Simulation summary

Calculations on orthorhombic WO₃ (tungsten(VI) oxide) in #63 (+3% shear strain between [001] and [100]) with PBE (remark: without LO-TO splitting) yield an ω_max(Γ) of 968 cm-1. Calculations on monoclinic PbIn₉ in #5 with MACE-MPA-0 (machine-learned potential) (remark: without LO-TO splitting) yield an ω_max(Γ) of 102 cm-1. Calculations on cubic cadmium sulphide in #216 (at 8 GPa) with PBEsol (remark: without LO-TO splitting) yield an ω_max(Γ) of 280 cm-1. When CdS (F-43m) is measured, the highest zone-centre phonon is 246 cm⁻¹ (film, 4.1 nm, 100 K, in situ resonant Raman). Calculations on orthorhombic W₂S₃Te in #44 with MACE-MPA-0+D3(BJ) (machine-learned potential) (remark: without LO-TO splitting) yield an ω_max(Γ) of 424 cm-1.